Computed values

La₂FeSiO₆ (No. 2)
functional: PW91
remark: not the ground state; doubtful: it includes the strain energy of another functional's geometry
formation energy: -2.81 eV per atom

ordered Zr₀.₅Hf₀.₅O₂ (No. 115), lattice fixed to that of ZrTiO₄
functional: PBE
theoretical E_g (direct): 4.498 eV

wurtzite AlN (No. 186), [0001] axis strained uniaxially by +2%
functional: PBEsol
minimum optical phonon frequency ω_min at the Γ point (imaginary modes negative): 229.7 1/cm
mean clamped-ion dielectric constant: 4.616
mean long-wavelength refractive index: 2.148
linear birefringence (e-ray index minus o-ray index): 0.062
experiment: unstrained AlN (P63mc): electronic permittivity 4.6, refractive index 2.2

RuMo (P4/mmm)
functional: PBE
average DOS within approximately ±0.2 eV of the Fermi level: 1.107 states/eV per atom
avg. Fermi velocity v_F: 5.772 10⁵ m/s

In₂Ga₂SSe₃ (No. 156), (0001) in-plane biaxial strain of -1.5%
functional: LDA
average volume per atom: 24.7 Å3/atom

SnO, 2D slab, biaxial in-plane strain ε = -0.8%
functional: PBE+D3
theoretical E_g (direct): 2.771 eV

Ru₃Rh (No. 187)
functional: PBEsol
crystal density: 12.61 g cm⁻³
average nearest-neighbour interatomic distance: 2.621 Å
unit-cell edge length a: 2.690 Å
unit-cell edge length c: 8.531 Å
mean distance d_avg of the 12 nearest atoms from the Rh site: 2.682 Å

CaZrO₃ (No. 99), lattice fixed to that of PbZrO₃
functional: PBE
remark: without LO-TO splitting
highest-frequency Γ mode without LO–TO splitting: 561 1/cm

RbAlO₂ (No. 227)
functional: PBE
unit-cell edge length a: 8.126 Å
crystal density: 3.577 g cm⁻³
average nearest-neighbour interatomic distance: 2.162 Å
experiment: a = 7.91 Å (diffraction)

InGaAl₂N₄ (No. 8), [001] axis strained uniaxially by +1.5%
functional: PET-MAD-S 1.6 (machine-learned potential)
ΔE vs. the undeformed cell: 2.298 meV atom⁻¹
axial stress under uniaxial loading (tensile positive): 4.122 GPa

Mg₂SnSiO₆ (No. 8)
functional: rigid-ion Morse (force field)
remark: doubtful: it relaxed to a cell whose proportions differ from the given one's by over 8%
minimum optical phonon frequency ω_min at the Γ point (imaginary modes negative): -116.9 1/cm

InGaS2 (R3m)
functional: PBE+D3(BJ)
harmonic mean of the directional hole effective masses: 0.308 m0
Hill-averaged shear modulus G_H: 18.81 GPa
E_Hill: 47.20 GPa
C11: 89.96 GPa
C12: 25.78 GPa

MgY2Se4 (P-6m2)
functional: PBE
static dielectric constant ε_0: 13.9

ordered Mg₀.₅Zn₀.₅F₂ (No. 113), (001) in-plane biaxial strain of +2%
functional: HSE06
theoretical E_g (direct): 7.329 eV

CsCl-type TlCl
functional: PBEsol
conduction-band effective mass: 0.21 m0
experiment: electron mass 0.56 m_e (polaron mass, low temperature, cyclotron resonance)

MgCdSeTe (Pmm2), on the lattice of MgZnSeTe
functional: PET-OMat-S (machine-learned potential)
remark: without LO-TO splitting
highest-frequency Γ mode without LO–TO splitting: 310 1/cm

RbTa2O5 (Cmmm)
functional: r²SCAN
formation energy: -2.85 eV per atom

Rb₂PbMgBr₆ (No. 123), at 1.5 gigapascals
functional: HSE06
theoretical E_g (direct): 2.521 eV

Eu₂Y₃Co₅Ga (No. 63)
functional: PBE+U
highest spin moment of any atom: 6.770 Bohr magnetons

Pb₂FeTaO₆ (No. 123)
functional: PBEsol
remark: not the ground state
formation energy: -1.84 eV per atom

YSc₄Al₂N₇ (No. 107), (100) in-plane biaxial strain of -2.4%
functional: PBE
ΔE vs. the undeformed cell: 18.20 meV atom⁻¹
average in-plane stress (tensile positive): -11.00 GPa

SnO₂ (No. 20)
functional: PET-OMAD-S (machine-learned potential)
minimum optical phonon frequency ω_min at the Γ point (imaginary modes negative): -88.27 1/cm

In₃GaPSb₃ (No. 25)
functional: PBE
average volume per atom: 32.2 Å3/atom

Hf₂ZrSi₃N₈ (No. 1), (010) in-plane biaxial strain of +2%
functional: GLLB-SC
theoretical band gap: 4.61 eV

Pb2SSe (R-3m)
functional: PET-OMat-S (machine-learned potential)
formation energy: -0.56 eV per atom

WCrN (No. 129)
functional: PBE
average volume per atom: 10.8 Å3/atom

InNbO₄ (No. 119), at 15 gigapascals
functional: PET-OMAD-S (machine-learned potential)
average volume per atom: 12.8 Å3/atom
experiment: InNbO4 (P2/c) at ambient pressure: volume 11.96 Å³/atom (diffraction)

CuNbO₃ (No. 167), at 6 gigapascals
functional: PBEsol
unit-cell edge length a: 5.117 Å
unit-cell edge length c: 14.07 Å
crystal density: 6.383 g cm⁻³
average nearest-neighbour interatomic distance: 1.946 Å
mean distance d_avg of the 3 nearest atoms from the Cu site: 1.936 Å

MgTiO₃ (No. 221)
functional: PBEsol
formation energy: -2.63 eV per atom
experiment: MgTiO3 (R-3): formation enthalpy -1571.8 kJ/mol, or -3.2581 eV/atom (298 K)

InGe₂SbS₅, 2D slab
functional: HSE06
theoretical band gap: 1.19 eV

Hf₃ZrSe₅Te₃ (No. 6), (001) in-plane biaxial strain of -1.5%
functional: r2SCAN+rVV10
average volume per atom: 27.0 Å3/atom

HfMo₃N₄ (No. 12), [100] axis strained uniaxially by +1.2%
functional: MACE-MPA-0 (machine-learned potential)
average volume per atom: 10.7 Å3/atom